{"formula": "MnP-type iron arsenide", "case": "ε_biax = -1.6% in the (001) plane", "xc": "PBEsol", "lattice constant a [Å]": 5.297, "lattice constant b [Å]": 3.167, "lattice constant c [Å]": 6.042, "density [g/cm³]": 8.569, "mean distance to the nearest neighbour [Å]": 2.293, "shortest distance from As to its first shell of neighbours [Å]": 2.293, "experiment": "FeAs (orthorhombic MnP-type, Pnma): a = 5.439, b = 3.373, c = 6.026 Å (300 K, powder XRD, on the paper's own axes); unstrained FeAs (Pnma): density 7.83 g/cm³ (298 K)"}
{"formula": "tetragonal MgSnO₂", "sg": "No. 123", "xc": "PBEsol", "volume [Å³ per atom]": 13}
{"formula": "trigonal GeSn₂C₃", "sg": "No. 156", "case": "at p = 4 GPa", "xc": "rev-vdW-DF2", "density of states within about 0.2 eV of the Fermi level [states/eV per atom]": 0.251}
{"formula": "orthorhombic Al₂GaP₃", "sg": "No. 44", "xc": "r2SCAN", "volume [Å³ per atom]": 20}
{"formula": "monoclinic PtPdHg₂", "sg": "No. 12", "xc": "PET-OMAD-S (machine-learned potential)", "lowest optical phonon at the zone centre (negative if imaginary) [cm⁻¹]": 75.41}
{"formula": "hexagonal AuCuIn", "sg": "No. 194", "xc": "PBE", "density of states within about 0.2 eV of the Fermi level [states/eV per atom]": 0.189}
{"formula": "orthorhombic Ba₂Sn", "sg": "No. 62", "case": "+4.5% [001] uniaxial strain", "xc": "RPBE", "energy relative to the unstrained cell [meV/atom]": 8.056, "uniaxial stress, positive in tension [GPa]": 1.252}
{"formula": "TaNb2TiN4", "sg": "R3m", "xc": "revPBE", "formation energy [eV per atom]": -1.2}
{"formula": "rhombohedral PbCdS₂", "sg": "No. 166", "xc": "HSE06", "theoretical smallest direct gap [eV]": 1.721}
{"formula": "C15 NbCr2", "sg": "Fd-3m", "case": "+1% biaxial strain in the (111) plane", "xc": "PBEsol", "volume [Å³ per atom]": 14, "experiment": "unstrained NbCr2 (Fd-3m): volume 14.13 Å³/atom (diffraction)"}
{"formula": "cubic ordered Ba₀.₅Sr₀.₅RuO₃", "sg": "No. 225", "xc": "rSCAN", "magnetic moment [μB per atom]": 0.4}
{"formula": "PdTa₂S₄Se₂", "case": "2D sheet", "xc": "PBE", "work function [eV]": 5.5}
{"formula": "rock-salt LiCl", "sg": "Fm-3m", "case": "at 12 GPa", "xc": "r2SCAN", "electron effective mass [electron masses]": 0.39}
{"formula": "monoclinic Sr₂HfRuO₆", "sg": "No. 12", "case": "ε_biax = +4.5% in the (001) plane", "xc": "vdW-DF-cx", "magnetic moment [μB per atom]": 0.2}
{"formula": "tetragonal NiAl₂", "sg": "No. 139", "case": "+1% (001) biaxial strain, out-of-plane dimension fixed", "xc": "r2SCAN", "density of states within about 0.2 eV of the Fermi level [states/eV per atom]": 0.257, "mean Fermi velocity [10⁵ m/s]": 8.055}
{"formula": "orthorhombic NbSi", "sg": "No. 65", "xc": "PBEsol", "volume [Å³ per atom]": 15}
{"formula": "NaCl-type lanthanum nitride", "xc": "LDA", "volume [Å³ per atom]": 18, "experiment": "volume 18.30 Å³/atom (diffraction)"}
{"formula": "ZrTiNbN3", "sg": "P3m1", "xc": "PBE", "density of states within about 0.2 eV of the Fermi level [states/eV per atom]": 0.394}
{"formula": "AlB3N2As2", "sg": "Pmm2", "case": "at 6 GPa", "xc": "HSE06@PBE", "theoretical smallest direct gap [eV]": 1.361}
{"formula": "HfZrNbSe6", "case": "sheet, +1.5% biaxial strain in its plane", "xc": "PET-OMAD-S (machine-learned potential)", "energy relative to the unstrained cell [meV/atom]": 3.726, "mean in-plane stress, positive in tension [N/m]": 1.032}
{"formula": "cubic Y₃GaP₄", "sg": "No. 221", "xc": "r2SCAN", "shear modulus (Hill average) [GPa]": 47.26, "Young's modulus (Hill average) [GPa]": 119.7, "elastic constant C11 [GPa]": 186.7, "elastic constant C12 [GPa]": 34.94, "elastic constant C44 [GPa]": 34.09, "Poisson's ratio (Hill average)": 0.267}
{"formula": "ordered Zn₀.₅Hg₀.₅Br₂", "case": "2D sheet", "xc": "PBE+D4", "electron effective mass [electron masses]": 0.45}
{"formula": "rhombohedral potassium lutetium sulfide (KLuS₂)", "sg": "No. 166", "case": "at p = 1 GPa", "xc": "MACE-MPA-0 (machine-learned potential)", "remark": "without LO-TO splitting", "highest zone-center phonon [cm⁻¹]": 277, "experiment": "KLuS2 (R-3m) at ambient pressure: highest zone-centre phonon 287 cm⁻¹ (single crystal, 300 K, Raman)"}
{"formula": "tetragonal MnFeCo₆", "sg": "No. 123", "case": "-2.4% [110] uniaxial strain", "xc": "MEAM (force field)", "volume [Å³ per atom]": 11}